First-principles data

When ordered Sb₂S₁.₅Te₁.₅ (space group No. 12) (-2% (001) biaxial strain) is calculated with PBE+D3(BJ), the volume is 27.6 Å³ per atom.
When Pt₃NiSi₄ (space group No. 6) is calculated with LDA, the volume is 14.0 Å³ per atom.
We ran PET-OMat-S (machine-learned potential) on CaSO4 (space group F-43m) (at 1 GPa) and found that its volume is 25.3 Å³ per atom. As measured, CaSO4 (Cmcm) at ambient pressure has a volume of 12.63 Å³/atom (diffraction).
We ran CHGNet 0.3.0 (machine-learned potential) on ordered Ga₀.₅Al₀.₅Sb (space group No. 160) and found that its volume is 29.9 Å³ per atom.
When Pt2NiCu3 (space group P-3m1) is calculated with PBE, the volume is 13.3 Å³ per atom.
When ordered Rb₀.₄K₀.₆Cl (space group No. 12) (-1.2% (010) biaxial strain) is calculated with PBEsol, the volume is 26.9 Å³ per atom.
We ran PBEsol on SrAlGe (space group No. 187) and found that its volume is 24.7 Å³ per atom.
We ran CHGNet 0.3.0 (machine-learned potential) on cubic perovskite CsGeCl₃ and found that its volume is 30.7 Å³ per atom.
When CsRbClI (space group No. 99) is calculated with MACE-MPA-0 (machine-learned potential), the volume is 49.5 Å³ per atom.
We ran PET-OMAD-S (machine-learned potential) on ZrPtSi (space group No. 62) (+0.75% (001) biaxial strain) and found that its volume is 16.2 Å³ per atom. Measurements on unstrained ZrPtSi (Pnma) find a volume of 16.17 Å³/atom (295 K, diffraction).
When NbW₃Se₈ (space group No. 25) is calculated with GFN1-xTB (tight binding), the volume is 18.5 Å³ per atom.
When RuPtNi2 (space group R-3m) is calculated with PET-OMat-S (machine-learned potential), the volume is 12.9 Å³ per atom.